DFT results

Na2PdAs2 (space group Cmcm, No. 63) by r²SCAN (remark: without LO-TO splitting) -> highest Γ-point phonon frequency 289 cm⁻¹
TiO(C2O4) (space group Imm2, No. 44) by r²SCAN+D4 (remark: without LO-TO splitting) -> highest Γ-point phonon frequency 1664 cm⁻¹
Rb3TaO4 (space group P2_13, No. 198) by r²SCAN+rVV10 (remark: without LO-TO splitting) -> highest Γ-point phonon frequency 857 cm⁻¹
CsAgCl2 (space group P4/nmm, No. 129) by r²SCAN (remark: without LO-TO splitting) -> highest Γ-point phonon frequency 220 cm⁻¹
BiO(HCO2) (space group Cmme, No. 67) by r²SCAN (remark: without LO-TO splitting) -> highest Γ-point phonon frequency 2993 cm⁻¹
ordered AgTe0.5S1.5 (space group Cc, No. 9) by r²SCAN+rVV10 (remark: without LO-TO splitting) -> highest Γ-point phonon frequency 360 cm⁻¹
TlLu(SO4)2 (space group R-3) by r²SCAN+rVV10 (remark: without LO-TO splitting) -> highest Γ-point phonon frequency 1275 cm⁻¹
beta-CuI (space group P-3m1, No. 164) by r²SCAN+rVV10 (remark: without LO-TO splitting) -> highest Γ-point phonon frequency 169 cm⁻¹ [experiment: CuI (F-43m): highest zone-centre phonon 133 cm⁻¹ (single crystal, 80 K, Raman)]
ordered W0.5Mo0.5O3 (space group Pc, No. 7) by r²SCAN+rVV10 (remark: without LO-TO splitting) -> highest Γ-point phonon frequency 1054 cm⁻¹
YBr4O(ClO2) (space group Pc, No. 7) by r²SCAN+rVV10 (remark: without LO-TO splitting) -> highest Γ-point phonon frequency 792 cm⁻¹
RbBeF3 (space group Pm-3m, No. 221) by HSE06 (remark: without LO-TO splitting) -> highest Γ-point phonon frequency 422 cm⁻¹
Sc2O3 (space group R-3c) by r²SCAN (remark: without LO-TO splitting) -> highest Γ-point phonon frequency 649 cm⁻¹ [experiment: Sc2O3 (Ia-3): highest zone-centre phonon 669 cm⁻¹ (powder, Raman)]
ZnCl2 (space group R3, No. 146) by r²SCAN+rVV10 (remark: without LO-TO splitting) -> highest Γ-point phonon frequency 312 cm⁻¹
Na2Be(CO3)2 (space group C2) by r²SCAN (remark: without LO-TO splitting) -> highest Γ-point phonon frequency 1589 cm⁻¹
InNbO4 (space group P2/c) by r²SCAN (remark: without LO-TO splitting) -> highest Γ-point phonon frequency 807 cm⁻¹ [experiment: highest zone-centre phonon 817 cm⁻¹ (powder, Raman spectroscopy)]
SrClF (space group Pnma, No. 62) by r²SCAN (remark: without LO-TO splitting) -> highest Γ-point phonon frequency 304 cm⁻¹
Ca5Ga2As6 (space group Pbam, No. 55) by r²SCAN (remark: without LO-TO splitting) -> highest Γ-point phonon frequency 272 cm⁻¹
Rb3Ta3O6(BO3)2 (space group P-62m, No. 189) by r²SCAN (remark: without LO-TO splitting) -> highest Γ-point phonon frequency 1298 cm⁻¹
BiSBr (space group C2/m, No. 12) by r²SCAN+rVV10 (remark: without LO-TO splitting) -> highest Γ-point phonon frequency 288 cm⁻¹ [experiment: BiSBr (Pnma): highest zone-centre phonon 286.7 cm⁻¹ (Raman spectroscopy)]
o-SiP by r²SCAN+rVV10 (remark: without LO-TO splitting) -> highest Γ-point phonon frequency 553 cm⁻¹ [experiment: highest zone-centre phonon 554 cm⁻¹ (polarised Raman)]
BaB3O5(OH) (space group P2_1, No. 4) by r²SCAN (remark: without LO-TO splitting) -> highest Γ-point phonon frequency 2904 cm⁻¹
LiZrNSe (space group Pmmn, No. 59) by r²SCAN+rVV10 (remark: without LO-TO splitting) -> highest Γ-point phonon frequency 646 cm⁻¹
CuGaI4 (space group I-4, No. 82) by r²SCAN+rVV10 (remark: without LO-TO splitting) -> highest Γ-point phonon frequency 213 cm⁻¹
YSI (space group Pmmn, No. 59) by r²SCAN+D4 (remark: without LO-TO splitting) -> highest Γ-point phonon frequency 314 cm⁻¹
wurtzite GaAs by HSE06 (remark: without LO-TO splitting) -> highest Γ-point phonon frequency 268 cm⁻¹ [experiment: GaAs (P63mc): highest zone-centre phonon 267 cm⁻¹ (nanostructure, Raman scattering at room temperature)]
MoO3 (space group Pmc2_1, No. 26) by r²SCAN+rVV10 (remark: without LO-TO splitting) -> highest Γ-point phonon frequency 1021 cm⁻¹ [experiment: MoO3 (Pnma): highest zone-centre phonon 996 cm⁻¹ (298 K, b_u Mo-O stretch, infrared)]
KNaTeO4 (space group Pmc21) by r²SCAN (remark: without LO-TO splitting) -> highest Γ-point phonon frequency 794 cm⁻¹
NaAgSc2S4 (space group C2/m, No. 12) by r²SCAN (remark: without LO-TO splitting) -> highest Γ-point phonon frequency 327 cm⁻¹
rock salt CuCl by r²SCAN (remark: without LO-TO splitting) -> highest Γ-point phonon frequency 43 cm⁻¹ [experiment: CuCl (F-43m): highest zone-centre phonon 166 cm⁻¹ (4.2 K, inelastic neutron scattering)]
Na3Ga5S6 (space group C2/m, No. 12) by r²SCAN (remark: without LO-TO splitting) -> highest Γ-point phonon frequency 364 cm⁻¹
PbSnS2 (space group Pmc2_1, No. 26) by r²SCAN (remark: without LO-TO splitting) -> highest Γ-point phonon frequency 293 cm⁻¹
K2ZnTe2 (space group Ibam) by r²SCAN+rVV10 (remark: without LO-TO splitting) -> highest Γ-point phonon frequency 190 cm⁻¹